F₂STa (P4/mmm, #123) was studied in PBE, where its elastic shear modulus equals 45 GPa and its tensile modulus equals 119 GPa.

NaMnSe2 (P3m1) was studied in r2SCAN, where its ρ equals 3.92 g/cm^3, its energy relative to competing phases equals 179 meV/atom, its cohesion energy equals 3.17 eV/atom and its electronic density of states at the Fermi level N(EF) equals 0.37 per eV per atom.

lithium copper fluoride (Li₂CuF₄) (P2/c, #13) was studied in r2SCAN, where its heat of formation equals -2.5 eV/atom.

CoO₄Sb (I4₁md, #109) was studied in r2SCAN+U, where its μ_0M_s equals 0.00 T.

Within r2SCAN, barium strontium titanium oxide (BaSr₂Ti₂O₇) (I4/mmm, #139) is found to have a bulk modulus B0 of 150 GPa.

Experimentally, CaMg2AlN3 (P63/mmc) has a band gap of 3.54 eV (hexagonal layered, split Al site, powder, 300 K, diffuse reflection spectroscopy). Within HSE06, calcium magnesium aluminum nitride (CaMg₂AlN₃) (P6₃/mmc, #194) is found to have a calculated band gap Eg of 2.3 eV.

BeCo2O4 (Fd-3m) was studied in r2SCAN, where its ρ equals 5.62 g/cm^3, its energy relative to competing phases equals 18 meV/atom and its cohesion energy equals 5.30 eV/atom.

Within PBEsol, lutetium mercury fluoride (Lu₂HgF₈) (C2/m, #12) is found to have a heat of formation of -3.3 eV/atom.